Crystal  Symmetry  Case  Method  Remark  Calculated bandgap [eV]  experimental value
In3Mo2Sb  #42  -  HSE06 hybrid DFT  -  0.00  -
Zn2CdRbKSe4  #8  -  optB88-vdW  -  1.27  -
HgBeS2  #8  +0.75% equibiaxial strain in (001)  M06-2X  -  4.60  -
Cd3Mg3SeTe5  #156  -  HSE06 hybrid DFT  -  2.05  -
CsK2Ag2H5  C2/m  on the lattice of CsK2Na2H5  HSE06 hybrid DFT  -  2.71  -
Sr2TiSnO6  I4/m  -  DFT-LDA  -  3.05  -
Ga4P2AsSb  #156  at the lattice parameters of Al4P2AsSb  HSE06 hybrid DFT  -  0.26  -
NiV  #11  [010] axis strained uniaxially by +0.8%  HSE06 hybrid DFT  -  0.00  -
NbGe2  #139  -  HISS+SOC  -  0.00  NbGe2 (P6222): band gap 0 eV (a metal, no gap)
LaSrNS  #160  -  HSE06 hybrid DFT  -  2.64  -
β-PbO2  -  +1.5% equibiaxial strain in (110)  DFT-LDA  -  0.00  unstrained PbO2 (β, P42/mnm): optical gap 1.7 eV
ordered In0.75Al0.25Sb  #215  -  HSE06 hybrid DFT  -  0.78  -
Li2CaLa3Co3Cu3  C2  -  HSE06 hybrid DFT  -  0.00  -
NbCo2Si2  #139  at the lattice parameters of Co2HfSi2  HSE06 hybrid DFT  -  0.00  -
LaPtSn  P-6m2  -1.2% biaxial strain in the (11-20) plane  HSE06 hybrid DFT  -  0.00  -
A15 SnNb3  -  [001] axis strained uniaxially by -0.8%  HSE06 hybrid DFT  -  0.00  unstrained SnNb3 (A15, Pm-3n): band gap 0 eV (a metal, no gap)
SrBaFr2F6  #225  +2% equibiaxial strain in (111)  HSE06 hybrid DFT  -  7.36  -
MgHg3SSe3  #6  -  HISS  -  1.03  -
ZrKF5  #71  (001) biaxial strain, ε_∥ = -1.5%, ε_⊥ = 0  DFT-LDA  -  6.03  -
Cu8Ag  #139  (001) biaxial strain, ε_∥ = +2.4%, ε_⊥ = 0  HSE06 hybrid DFT  -  0.00  -
zinc-blende MgSe  F-43m  +1.2% biaxial strain in the (111) plane  DD-r2SCANH  -  4.42  unstrained MgSe (zinc blende, F-43m): band gap 4.05 eV (300 K)
AlAgSiSe4  #82  [001] axis strained uniaxially by +2%  HSE06 hybrid DFT  -  2.89  -
CsCl-type BaTe  -  -  GW (G₀W₀@HSE06)  -  1.94  -
B7P2As3Sb2  R3m  -  CAM-B3LYP  -  3.79  -
Si2C3  I-4m2  -  TASK  -  1.69  -
Ru3Ni3Ge2Si  P-62m  -  HSE06 hybrid DFT  -  0.00  -
PtMnSe4  P2/m  -  r2SCAN+rVV10+SOC  not the ground state  0.00  -
AlInBaTe4  #125  -  HSE06 hybrid DFT  -  1.68  -
ordered Sn0.3Ge0.1Si0.6  #160  [0001], [11-20] shear strain component = +3.38%  HSEsol  -  0.27  -
AuMgRbSe2  #13  at the lattice parameters of KMgAuSe2  TASK  -  3.50  -
CdP2  #33  -  DD-RSH-CAM  -  2.10  CdP2 (P43212): band gap 2.06 eV (single crystal, 300 K)
ordered Na2Se0.75S0.25  #221  -  HSE06 hybrid DFT  -  3.13  -